DFT results

| formula | symmetry | functional | volume per atom [A^3/atom] | measured |
|---|---|---|---|---|
| SnGe2O6 | P42/mnm | r2SCAN+rVV10 | 10.1 | - |
| ZrMnPt6 | P4/mmm | DFT (r2SCAN) | 15.6 | - |
| orthorhombic ZnCd2Se2S | Cmc21 | r2SCAN+rVV10 | 25.0 | - |
| rhombohedral AlZnSbTe | R3m | r2SCAN+rVV10 | 29.0 | - |
| monoclinic Sb3O4F | P2/c | DFT (r2SCAN) | 16.5 | - |
| tetragonal ZnNaSb | P4/nmm | DFT (r2SCAN) | 24.2 | volume = 24.61 Å³/atom (diffraction) |
| tetragonal HfLiGe2 | P4/nmm | DFT (r2SCAN) | 16.9 | - |
| rhombohedral SnSc2Te4 | R-3m | vdW-DF3-opt2 | 30.3 | - |
| tetragonal Al4RhCaSi2 | P4/mmm | DFT (r2SCAN) | 17.7 | - |
| tetragonal Sn3In | I4/mmm | DFT (r2SCAN) | 27.1 | - |
| monoclinic InHg2AgS4 | Cm | DFT (r2SCAN) | 25.4 | - |
| monoclinic In2CuSe3I | Cm | DFT (r2SCAN) | 29.0 | - |
| monoclinic B2S2O9 | C2 | r2SCAN+rVV10 | 10.4 | - |
| dolomite-type MgSnB2O6 | - | r2SCANh | 9.5 | volume = 9.55 Å³/atom (diffraction) |
| tetragonal SnGa2MgN4 | I-42m | DFT (r2SCAN) | 12.6 | - |
| tetragonal Sb2OSe2 | P4/nmm | vdW-DF-cx | 21.9 | - |
| Ba2NiO4 | I4/mmm | DFT (r2SCAN) | 14.6 | - |
| monoclinic Co2Sc6H | P21/c | DFT (r2SCAN) | 17.9 | - |
| triclinic Fe14O15 | P-1 | r2SCAN+U | 10.3 | - |
| orthorhombic BaSi2O5 | - | DFT (r2SCAN) | 15.1 | volume = 15.05 Å³/atom (diffraction) |
| MgO | Fm-3m | hybrid DFT (HSE06) | 9.3 | volume = 9.35 Å³/atom (300 K, diffraction) |
| orthorhombic ZnLa3O | Imma | r2SCAN+rVV10 | 24.9 | - |
| monoclinic CdCu2SiSeS3 | Cm | DFT (r2SCAN) | 19.9 | - |
| γ-GaSe | - | HSE06+D3 | 23.7 | GaSe (P63/mmc): volume = 24.24 Å³/atom (diffraction) |
| tetragonal SrKN4 | I41/amd | r2SCAN+rVV10 | 16.1 | - |
| orthorhombic V2CuSrO7 | Pnma | r2SCAN+U | 13.3 | volume = 13.35 Å³/atom (diffraction) |
| triclinic Y3BaF11 | P-1 | DFT (r2SCAN) | 13.5 | - |
| Rb2HfO3 | Cmcm | DFT (r2SCAN) | 19.3 | - |
| Na2Ti6O13 | C2/m | r2SCANh | 12.1 | volume = 12.20 Å³/atom (diffraction) |
| stannite InZn2CuSe4 | - | HSE06+D3 | 22.9 | - |
| AgAlTe2 | I-42d | r2SCAN+rVV10 | 30.3 | volume = 29.31 Å³/atom (diffraction) |
| NaPt3Be2 | P4/mmm | DFT (r2SCAN) | 13.4 | - |